Simulation summary

Formula & Space group & Case & Method & Calculated largest spacing between adjacent energy levels near the Fermi level [eV] & Calculated E$_{LUMO}$ − E$_{HOMO}$ [eV] & lab value \\
\hline
trigonal LaYO$_3$ (lanthanum yttrium oxide) & P3m1 & with +2% equibiaxial strain applied parallel to (0001) & HSE06@PBE & 5.681 & 5.681 & - \\
tetragonal CsY$_2$CAs & P4mm & Ca at the Y position (Ca$_\text{Y}$), +1% biaxial strain in the (001) plane (indexed on the ordered cell), 25% Ca doping & DFT (PBE) & 0.607 & 0.000 & - \\
monoclinic Cd$_6$MgSeTe$_6$ & Cm & - & DFT (PBE) & 0.706 & 0.706 & - \\
Ga2AlAs3 & P2 & - & HSE06@PBE & 1.293 & 1.293 & - \\
CuPt-ordered InGaP2 & R3m & Mg substituting for In, 25% Mg & revPBE+D3 & 0.876 & 0.000 & undoped Ga0.5In0.5P (CuPt-ordered, R3m): band gap 1.85 eV (298 K, ordered alloy, smallest gap observed) \\
InGaAlAs3 & Cm & - & DFT (PBE) & 0.349 & 0.349 & - \\
rhombohedral ScIn$_2$GaO$_6$ & R3 & - & PBE0 & 4.457 & 4.457 & - \\
monoclinic CdCl$_2$ (cadmium chloride) & C2/m & - & HSE06@PBE & 4.696 & 4.696 & CdCl2 (R-3m): band gap 6.4 eV (single crystal, near-normal-incidence reflectance) \\
In3GaSe4 & P3m1 & - & HSE06@PBE & 0.856 & 0.856 & - \\
tetragonal YScN$_2$ & P4/mmm & - & r2SCAN meta-GGA & 0.440 & 0.440 & - \\
Sn2S3Se & P1 & - & PBE+D3(BJ) & 0.634 & 0.634 & - \\
LiScCoH5 & P4/nmm & Hf substituting for Sc, 1 in 4 & PBE0 & 0.742 & 0.000 & - \\